First-principles data

Compound & Symmetry & System & Method & Result & measured \\
\hline
SeTeZr & P3m1 & - & r2SCAN+rVV10 & mean atomic volume 28.4 Å3/atom & - \\
(0001) GdHS₂ surface & R-3m & - & r2SCAN+rVV10 & E_surf 0.16 J/m^2 & - \\
IrMg₃ & P6₃/mmc & - & r²SCAN & formation energy -0.33 eV per atom & - \\
Li₂Se₂Zn & P3m1 & neutral point defect V_Se, Se-rich limit & r2SCAN+rVV10 & energy of formation 3.50 eV & - \\
(20-1) HfN₂Zr₂ surface & C2/m & - & r²SCAN & E_surf 1.70 J/m^2 & - \\
(0001) IrRu₅ surface & P-62m & - & the study of adsorption in BEEF-vdW (on RPBE's structures) & Bayesian error estimate σ for the adsorption energy of hydrogen (BEEF-vdW) 0.10 eV; Bayesian error estimate σ for the adsorption energy of sulfur (BEEF-vdW) 0.23 eV; σ_BEEF-vdW(ΔE_ads(H) − ΔE_ads(S)) 0.16 eV & - \\
Fe₅Na₃O₉ & C2/c & - & r2SCAN+U & mean atomic volume 12.6 Å3/atom & volume 12.59 Å³/atom (diffraction) \\
NiSnY & Pnma & - & r²SCAN & formation energy -0.71 eV per atom & - \\
(201) CuRbTe₂ surface & P4/nmm & - & r2SCAN+rVV10 & work function Φ 4.25 eV & - \\
Pd₂TeTl & Pbcm & - & r2SCAN+rVV10 & total magnetic moment per atom 0.00 μB/atom & - \\
Nb2N3 & Pnma & - & r2SCAN, harmonic & lowest Γ-point optical phonon frequency (r2SCAN, negative if imaginary) 114 cm⁻¹; largest vibrational wavenumber at the Brillouin-zone centre (r2SCAN, LO shift omitted) 770 cm⁻¹; r2SCAN frequency of the softest cell-doubling mode (imaginary shown as negative) -80 cm⁻¹; largest-magnitude imaginary frequency in the r2SCAN phonon spectrum (shown as negative, 0 if none) -80 cm⁻¹; phonon cutoff frequency from r2SCAN 770 cm⁻¹ & - \\
HfRh₃Zr₂ & Immm & - & r2SCAN+rVV10 & total magnetic moment per atom 0.00 μB/atom & - \\
cesium bismuth bromide perovskite & - & against: water & DD-RSH-CAM & theoretical electronic band gap from the dielectric-dependent range-separated hybrid DD-RSH-CAM 4.05 eV & optical gap 2.46 eV (layered vacancy-ordered perovskite, powder, UV-vis reflectance) \\
LaRuSi3 & I4mm & - & r²SCAN & formation energy -0.73 eV per atom & - \\
SSc₃Se₂ & Immm & - & GGA-PBEsol & formation energy -1.79 eV per atom & - \\
delafossite YCuO2 & R-3m & interstitial Fe & r²SCAN & ΔM_tot of the cell on adding one Fe atom 4 μ_B & - \\
ZrCuSiAs-type LaZnAsO & P4/nmm & (102) surface & r²SCAN & VBM depth below vacuum 3.74 eV & - \\
HfAu2 & I4/mmm & (211) surface & r²SCAN & work function Φ 4.57 eV & - \\
bismuth-I & - & spin polarisation off & r2SCAN+rVV10 & mean atomic volume 35.5 Å3/atom & Bi (R-3m): volume 34.99 Å³/atom (4 K, diffraction) \\
NbRhSn & F-43m & - & r²SCAN & r2SCAN-calculated ε_inf 21.70 & - \\
cubic lanthanum aluminate & Pm-3m & - & r²SCAN & total magnetic moment per atom 0.00 μB/atom & - \\
Cd₂O₄Ti & Fd-3m & - & HSE & theoretical direct gap Eg^dir 3.93 eV & - \\
popovite (As₂Cu₅O₁₀) & - & - & r2SCAN+U & total magnetic moment per atom 0.00 μB/atom & - \\
Sc3MoN4 & P2/c & interstitial Ni & r²SCAN & ΔV on adding one Ni atom 19.1 Å^3; ΔM_tot of the cell on adding one Ni atom 0.00 μ_B & - \\
HfMoNi6 & P-6m2 & (10-10) surface, no spin & r²SCAN & E_surf 2.36 J/m^2 & - \\
CNZr₂ & R-3m & - & GGA-PBEsol & formation energy -1.47 eV per atom & - \\
ordered Mg₀.₈₇₅Hg₀.₁₂₅Ga₂Te₂Se₂ & C2 & - & HSEsol & theoretical band gap with SOC 2.00 eV; crystallographic density Dx 5.05 g/cc; energy above the lowest-energy combination of other phases 33 meV/atom & - \\
C₂Hf₃N & P-3m1 & - & r²SCAN & total magnetic moment per atom 0.00 μB/atom & - \\
(11-21) AgGa₂Sc₃ surface & P-3m1 & - & r²SCAN & E_surf 1.40 J/m^2 & - \\
(1-10) ordered GdGa₀.₈₇₅Al₀.₁₂₅O₃ surface & P-1 & - & r²SCAN & E_surf 1.44 J/m^2 & - \\
GeLaNi₂Sb & P4/nmm & - & r²SCAN & mean formation energy of a set of vacancies 1.49 eV & - \\
ordered CaMg₀.₅Zn₀.₅ & Fm-3m & - & r²SCAN & mean atomic volume 27.5 Å3/atom & - \\